Simulation summary

Ni2GaAl (P4/mmm), +2% biaxial strain in the (110) plane, other dimensions held
functional: DFT-LDA
density of electronic states g(E) within roughly 0.2 eV on either side of the Fermi level: 0.417 states/eV per atom
Fermi-surface average of vF: 6.929 10⁵ m/s
ΔE vs. the undeformed cell: 11.52 meV/atom
mean biaxial stress (tension positive): 7.508 GPa

SiO2 (silica) (No. 9), -1.5% uniaxial strain along [100]
functional: GGA-PBEsol
calculated direct gap Eg,dir: 5.576 eV
experimental value: unstrained SiO2 (P42/mnm): optical gap = 8.75 eV (single crystal, 290 K, optical absorption threshold)

ordered LiTa0.5Nb0.5O3 (No. 107), +0.75% biaxial strain in the (001) plane
functional: BLYP
volume: 13.2 A^3/atom

Fe3CrO6 (No. 146)
functional: GGA-PBE
hole effective mass mh* harmonically averaged over directions: 2.367 m₀
highest spin moment of any atom: 3.460 μB

ordered In0.5Al0.25Ga0.25P0.5As0.5 (No. 42)
functional: r2SCAN meta-GGA
calculated energy gap: 1.24 eV

Ga4NPAs2 (No. 82), -1% biaxial strain in the (001) plane
functional: BLYP
volume: 20.5 A^3/atom

AgYCs2F6 (No. 225), +1.5% biaxial strain in the (110) plane
functional: GGA-PBE
static dielectric constant κ: 14.8

CuAlCl4 (P2/m), +2.4% uniaxial strain along [100], other dimensions held
functional: DFT-LDA
remark: doubtful
hole effective mass mh* harmonically averaged over directions: 4.536 m₀

CoTi3Si8 (No. 221), on the lattice of CoNi3Si8
functional: DFT-LDA
density of electronic states g(E) within roughly 0.4 eV on either side of the Fermi level: 0.575 states/eV per atom

ordered HgTe0.5S0.5 (No. 123)
functional: LDA+SOC
calculated energy gap: 0.00 eV

NiCo2Si6 (No. 164), at 12 GPa
functional: GGA-PBEsol
volume: 11.9 A^3/atom

InB2P3 (No. 63)
functional: DFT-LDA
remark: doubtful: it includes the strain energy of another functional's geometry
enthalpy of formation: 0.33 eV atom⁻¹

Zr2LaKO6 (No. 121), -2.4% biaxial strain in the (001) plane
functional: GGA-PBEsol
hole effective mass mh* harmonically averaged over directions: 1.276 m₀
ΔE vs. the undeformed cell: 15.32 meV/atom
mean biaxial stress (tension positive): -7.407 GPa

Zn2PtPd (No. 123), on the lattice of PdNiZn2
functional: GGA-PBE
density of electronic states g(E) within roughly 0.2 eV on either side of the Fermi level: 0.324 states/eV per atom
Fermi-surface average of vF: 7.515 10⁵ m/s

ordered Ga0.75Al0.25P (No. 156), +1% uniaxial strain along [0001]
functional: GW (G₀W₀@PBEsol)
calculated energy gap: 2.03 eV

ordered RuGe0.5Si0.5 (No. 4), +1.5% uniaxial strain along [010]
functional: GGA-PBE
ΔE vs. the undeformed cell: 1.473 meV/atom
axial stress under uniaxial loading (tensile positive): 2.215 GPa

cubic vanadium nitride
functional: GGA-PBEsol
volume: 8.5 A^3/atom
experimental value: volume = 8.77 Å³/atom (diffraction)

V2SSe2 (No. 164), at 2 GPa
functional: PBE+D3(BJ)
remark: doubtful: the run may have ended in a false, metastable or unconverged electronic or spin state
net spin moment: 0.77 μB per atom

Ga2Ca5As6 (No. 55), -2.4% biaxial strain in the (100) plane
functional: r2SCAN meta-GGA
calculated direct gap Eg,dir: 0.355 eV

CuGaSTe (R3m), -1% uniaxial strain along [0001]
functional: PET-MAD-S 1.6 (machine-learned potential)
volume: 22.7 A^3/atom

ZrMn3Cs2F12 (No. 166)
functional: PBE+U
net spin moment: 0.28 μB per atom

AgLiCO3 (No. 14), P21 order with 83% unlike pairs
functional: GGA-PBEsol
CBM effective mass: 1.07 m₀

ZrO2 (zirconia) (No. 137), -2.4% uniaxial strain along [001]
functional: rigid-ion Morse (force field)
remark: doubtful: this method may have relaxed the cell to another structure than the given one
ΔE vs. the undeformed cell: 13.05 meV/atom
axial stress under uniaxial loading (tensile positive): -15.98 GPa

V3ZrSi8 (No. 8)
functional: GGA-PBEsol
density of electronic states g(E) within roughly 0.4 eV on either side of the Fermi level: 0.536 states/eV per atom

L10 NiFe (No. 123), -1% uniaxial strain along [110]
functional: EAM (force field)
volume: 10.3 A^3/atom
experimental value: unstrained NiFe (P4/mmm): volume = 11.49 Å³/atom (diffraction)

Ni2Co2RuSi10 (No. 160)
functional: GGA-PBEsol
cell length a: 3.781 Å
lattice constant c: 47.56 Å
theoretical density: 5.222 g cm⁻³
mean nearest-neighbor separation: 2.303 Å
shortest Co–X distance (X in the first shell): 2.258 Å
maximum first-shell Co–neighbour separation r_max: 2.333 Å

NbMoSe4 (Cm), -0.75% uniaxial strain along [100]
functional: rev-vdW-DF2
volume: 20.7 A^3/atom

C15 Al2Sc, +4.5% biaxial strain in the (001) plane, other dimensions held
functional: r2SCAN meta-GGA
density of electronic states g(E) within roughly 0.2 eV on either side of the Fermi level: 0.587 states/eV per atom
ΔE vs. the undeformed cell: 49.78 meV/atom
mean biaxial stress (tension positive): 8.815 GPa

CuPt3 (No. 187), on the lattice of Co3Cu
functional: GGA-PBEsol
mean nearest-neighbor separation: 2.384 Å
average distance from the Pt site to its 12 nearest neighbors: 2.485 Å

ordered In0.5Ga0.5N (No. 156)
functional: GW (G₀W₀@PBE)
calculated direct gap Eg,dir: 0.921 eV
experimental value: In0.5Ga0.5N (alloy, wurtzite, P63mc): band gap = 1.75 eV (film, 295 K, optical absorption)

hcp iron (No. 194)
functional: RPBE
volume: 10.4 A^3/atom
experimental value: Fe (Im-3m): volume = 11.64 Å³/atom (10 K, diffraction)

InHgO (Pmmm), at 15 GPa
functional: PW91
density of electronic states g(E) within roughly 0.4 eV on either side of the Fermi level: 0.351 states/eV per atom